crystal; space group; case; theory; remark; result; measured
Ga1 Gd1 Rh1; Cmcm, no. 63; -; PET-OMat-S (machine-learned potential); -; lowest Γ-point phonon frequency excluding acoustic modes (imaginary reported as negative) 72.71 cm⁻¹; -
Ti3In5; Pmmm; -; PET-OMat-S (machine-learned potential); -; ΔHf -0.10 eV atom⁻¹; -
Mn1 Na1 O5 P1; P1̄, no. 2; -; PBEsol+U; -; largest local magnetic moment (spin contribution) 2.749 Bohr magnetons; -
C2 Cl4 N3 P1; Cmcm, no. 63; 1.5 GPa; r²SCAN+D4; -; volume per atom 17.7 Å³/atom; -
Al3 Mn1 Ni1 Pt1 Zr3; P6̄, no. 174; -; MACE-MPA-0 (machine-learned potential); -; lowest Γ-point phonon frequency excluding acoustic modes (imaginary reported as negative) 92.82 cm⁻¹; -
As3 In5 S3; Pmm2, no. 25; (010)-plane biaxial strain: +3.6%, cell clamped out of plane; PBE0; -; theoretical minimum direct energy gap 1.491 eV; -
Ca3 Hg1 O1; Pm3̄m, no. 221; -; PBEsol; -; lowest Γ-point phonon frequency excluding acoustic modes (imaginary reported as negative) 81.27 cm⁻¹; -
CrZn3Se4; P-43m; spins alternating (110) planes; r2SCAN; -; "D(E) averaged from about 0.4 eV below to about 0.4 eV above EF 0.498 states/eV per atom; largest local magnetic moment (spin contribution) 3.631 Bohr magnetons"; -
La2 Mg1 O6 Si1; R3̄, no. 148; -1.2% equibiaxial strain in (0001); PBEsol0; -; theoretical VBM–CBM gap 6.12 eV; -
Ca3 O7 Sc2; I4/mmm, no. 139; keeping the Ba₃Sc₂O₇ lattice; LAK; -; theoretical VBM–CBM gap 0.00 eV; -
ordered In₀.₅Ga₀.₅P₀.₂₅As₀.₇₅; F4̄3m, no. 216; -; SCAN0; -; theoretical minimum direct energy gap 1.678 eV; -
TiIrCuAl5; P3m1; +1% biaxial strain in the (0001) plane; PET-OMAD-S (machine-learned potential); -; volume per atom 15.4 Å³/atom; -
Cl1 Cu1 H2 O1; Pmma, no. 51; -; r2SCAN; -; Debye temperature from elastic wave velocities 193.3 K; -
coesite (SiO2); C2/c; +1.6% biaxial strain in the (010) plane; Vashishta (force field); -; volume per atom 12.1 Å³/atom; unstrained SiO2 (C2/c): volume = 11.38 Å³/atom (diffraction)
ordered Ga₀.₂Al₀.₈As₀.₂Sb₀.₈; Imm2, no. 44; 2 GPa; PET-OMAD-S+D3(BJ) (machine-learned potential); -; volume per atom 26.0 Å³/atom; -
Ga1 Mn4 Nb4 Ni4 Tl3; P4̄3m, no. 215; -; PBEsol; not the ground state; net spin moment 0.39 μB per atom; -
Cu1 Sr1 Te2; Cmcm, no. 63; -; r2SCAN; -; "density ρ 5.198 g/cm³; average nearest-neighbor distance 2.738 Å; length of lattice vector a 4.557 Å; b-axis length 22.02 Å; c-axis lattice parameter 5.174 Å; mean first-shell distance at the Te site 2.583 Å"; -
Al1 As3 Ga2; Cmc2₁, no. 36; Cmc21 ordering, 44% unlike pairs; HSE06; -; theoretical VBM–CBM gap 1.74 eV; -
Ag2 Li1 Sb2 Yb1; P3̄m1, no. 164; -1.5% equibiaxial strain in (0001); HSE06; -; theoretical VBM–CBM gap 0.00 eV; -
Ag3 Al5 Ir1 Pt1; P4mm, no. 99; keeping the IrPtNi₃Al₅ lattice; r2SCAN; -; "average nearest-neighbor distance 2.520 Å; average distance from the Ag site to its 14 nearest neighbors 2.727 Å"; -
InAl5SbAs5; P3m1; at 4 GPa; HSE06; -; volume per atom 23.5 Å³/atom; -
FeCoPI; -; sheet, +2% biaxial strain in its plane; r2SCAN; doubtful; WF 3.15 eV; -
Ag2 Au4 Y1; I4/mmm, no. 139; -; PBEsol; -; ΔHf -0.39 eV atom⁻¹; -
Lu2 Se7 Si2; C2/m, no. 12; -; HSE06; -; volume per atom 27.6 Å³/atom; -